Within r2SCAN+SOC, a Pt-on-Pd substitution (PtPd) (next to 3 Al and 8 Mg) in Mg<sub>4</sub>Pd<sub>2</sub>GaAl (P-6m2, No. 187) (1 in 8) (remark: doubtful) is found to have an electronic DOS in a window of about ±0.4 eV centered on the Fermi energy of 0.259 states/eV per atom.
cubic Laves phase EuPt<sub>2</sub> was studied in vdW-DF-cx+U+SOC, where its magnetic moment per atom equals 2.35 μ_B/atom. When EuPt2 (Fd-3m) is measured, the net moment is 2.33 μB/atom (by magnetisation measurements, on a single crystal).
A Fe-on-Ga substitution (FeGa) in 2H-GaP (1 in 18) was studied in HSE, where its calculated highest occupied to lowest unoccupied eigenvalue gap equals 1.041 eV, its net spin magnetic moment per cell equals 4.999 Bohr magnetons and its maximum local spin moment equals 3.747 Bohr magnetons.
NaBaAgSnSe<sub>4</sub>(100) (I-4, No. 82) (14.8 Å film) was studied in HSE, where its valence band maximum below the vacuum level equals 6.03 eV.
Within GGA-PBEsol, the (11-20) surface of BaPdO3 (P63mc) (11.3 Å film) is found to have a calculated lowest direct bandgap of 1.240 eV.
Within PET-MAD-S 1.6 (machine-learned potential), Ti<sub>6</sub>GaN(11-20) (R-3, No. 148) (7.7 Å film) is found to have a specific surface energy of 2.26 J m⁻².
Within optPBE-vdW, a neutral Hf vacancy (site 1 of 2) in Hf3Si (I4/mmm) (36-atom cell) is found to have an electronic DOS in a window of about ±0.4 eV centered on the Fermi energy of 0.857 states/eV per atom.
Within GGA-PBEsol, strontium at the potassium position in KNaCd₂Sb₂ (P-3m1) (1 out of 4) is found to have an electronic DOS in a window of about ±0.4 eV centered on the Fermi energy of 0.156 states/eV per atom.
Within GGA-PBEsol, Co substituting for Ta in Ta2VO6 (P42/mnm) (1 in 8) (remark: not the ground state) is found to have a net spin magnetic moment per cell of 10 Bohr magnetons and a maximum local spin moment of 1.670 Bohr magnetons.
A Cd-on-Ga substitution (CdGa) in ScGaAl (P-6m2, No. 187) (1 in 12) was studied in GGA-PBEsol, where its substitution energy E<sub>sub</sub> equals 0.63 eV.
Zn<sub>6</sub>S<sub>2</sub>SeTe<sub>3</sub> (Cm, No. 8) was studied in r2SCAN+D3(BJ)+SOC, where its calculated maximum bandgap in the neighbourhood of the Fermi energy equals 0.957 eV and its calculated highest occupied to lowest unoccupied eigenvalue gap equals 0.957 eV.
A neutral vacant La site (VLa) in La<sub>2</sub>Ir<sub>4</sub>GeAs<sub>3</sub> (P-4m2, No. 115) (30-atom cell, from the pure elements) was studied in GGA-PBEsol, where its defect formation energy equals 4.78 eV.
The (100) surface of Na2ZnSiSe4 (I-4) (10.0 Å film) was studied in HSE, where its conduction band minimum below the vacuum level equals 3.11 eV.
Within GGA-PBEsol, a (101) slab of FePt<sub>4</sub>Pd (about 11 Å thick, with Au for the outermost Pt) is found to have an E<sub>vac</sub> − E<sub>F</sub> of 5.21 eV.
wurtzite-derived Mg<sub>2</sub>SbN<sub>3</sub> was studied in HSE, where its unit-cell edge length a equals 10.25 angstrom, its b equals 5.890 angstrom, its c lattice constant equals 5.337 angstrom, its D<sub>calc</sub> equals 4.379 g/cc, its mean nearest-neighbour distance equals 1.999 angstrom and its min. internuclear distance equals 1.942 angstrom.
Within optB86b-vdW, Ag substituting for Zn in Zn2WO4 (C2/c) (1 in 8) (remark: doubtful: it includes the strain energy of another functional's geometry) is found to have a substitution energy E<sub>sub</sub> of 1.16 eV.